Computed values

Calculations on SnPtYLi (space group F-43m, no. 216) with AM05 yield a hole mass (harmonic mean over directions) of 0.266 m_e.
Calculations on Cu2TiSc (space group Pmma, no. 51) with PBEsol yield a magnetic moment of 0.08 μB/atom.
With PET-OMat-S (machine-learned potential), we obtain for Ni2Co2ScMg (space group Imm2, no. 44) a volume of 13.4 Å³/atom.
With PBEsol, we obtain for ZnCdSi2SbP3 (space group P1, no. 1) (remark: without LO-TO splitting) a highest zone-center phonon of 466 cm-1.
Measurements on Zr3N4 (I-43d) find a volume of 10.94 Å³/atom (diffraction). Calculations on c-Zr3N4 (space group I-43d) with r²SCAN yield a volume of 11.1 Å³/atom.
Calculations on RuCr4 (space group I4/m, no. 87) with r²SCAN (remark: without LO-TO splitting) yield a highest zone-center phonon of 314 cm-1.
With SevenNet-0 (machine-learned potential), we obtain for SnIn2ZnSr (space group I4mm, no. 107) a formation energy of -0.34 eV/atom.
Calculations on VZn2O4 (space group C2/m, no. 12) with MACE-MPA-0 (machine-learned potential) yield a volume of 12.0 Å³/atom.